Calculations on Ni$_{6}$SiSe$_{2}$(100) surface in I4mm (3.5 Å film) with PBE yield a density of states within about 0.2 eV of the Fermi energy of 1.113 states/eV per atom.
With PBEsol, we obtain for rock-salt lanthanum monoselenide(001) surface (9.2 Å film) a density of states within about 0.2 eV of the Fermi energy of 0.522 states/eV per atom.
With rev-vdW-DF2, we obtain for a 2D slab of SnCuO$_{2}$ in P4mm (3 layers) (remark: doubtful) a density of states within about 0.2 eV of the Fermi energy of 0.302 states/eV per atom.
With vdW-DF-cx, we obtain for In$_{4}$CuAg in I422 a density of states within about 0.2 eV of the Fermi energy of 0.413 states/eV per atom.
With PBEsol, we obtain for MoW$_{2}$Ta$_{2}$(010) surface in Fmm2 (6.8 Å film) (remark: doubtful) a density of states within about 0.2 eV of the Fermi energy of 0.958 states/eV per atom.
With r2SCAN, we obtain for the (100) surface of Pd2InSb in Pmn21 (3.9 Å film) a density of states within about 0.2 eV of the Fermi energy of 0.654 states/eV per atom.
With PBEsol, we obtain for hcp iron(0001) surface in P6$_{3}$/mmc (3.8 Å film) (remark: doubtful) a density of states within about 0.2 eV of the Fermi energy of 1.915 states/eV per atom.
With PBE, we obtain for PdCo in P$\bar{6}$m2 a density of states within about 0.2 eV of the Fermi energy of 0.996 states/eV per atom, a Fermi velocity averaged over the Fermi surface of 3.379 10⁵ m/s, a near-E$_{F}$ spin polarization of -73.89 % and a largest atomic spin magnetic moment of 1.919 μ_B. In experiments on Co0.5Pd0.5 (alloy, Fm-3m), the ordered moment is 1.97 μB (for Co, magnetic diffuse neutron scattering).
Calculations on a thin (001)-oriented layer of TiGeSi (about 9 Å thick (on the ordered crystal's own axes), with Pd for the outermost Ge) with SCAN yield a density of states within about 0.2 eV of the Fermi energy of 0.603 states/eV per atom.
With PBEsol, we obtain for ordered Zr$_{0.5}$Ti$_{0.5}$Si$_{2}$(110) surface in F222 (8.6 Å film) a density of states within about 0.2 eV of the Fermi energy of 0.634 states/eV per atom.
With optB88-vdW, we obtain for AlNiAg(110) surface in I4mm (6.4 Å film) a density of states within about 0.2 eV of the Fermi energy of 0.399 states/eV per atom.
Calculations on TaZr$_{2}$C$_{2}$N(001) surface in I4/mmm (6.8 Å film) with LDA yield a density of states within about 0.2 eV of the Fermi energy of 0.286 states/eV per atom.
With PBE, we obtain for SnIrO$_{4}$(100) surface in Cmmm (13.3 Å film) a density of states within about 0.2 eV of the Fermi energy of 0.503 states/eV per atom, a near-E$_{F}$ spin polarization of -13.04 % and a largest atomic spin magnetic moment of 0.410 μ_B.
With RPBE, we obtain for WCa$_{2}$N$_{2}$(010) surface in C2/m (7.8 Å film) a density of states within about 0.2 eV of the Fermi energy of 0.400 states/eV per atom.
With PBEsol, we obtain for Al$_{3}$Cu(010) surface in R$\bar{3}$m (5.6 Å film) (remark: doubtful) a density of states within about 0.2 eV of the Fermi energy of 0.380 states/eV per atom.
Calculations on a thin (0001)-oriented layer of antimony (about 15 Å thick) with PBE yield a density of states within about 0.2 eV of the Fermi energy of 0.114 states/eV per atom.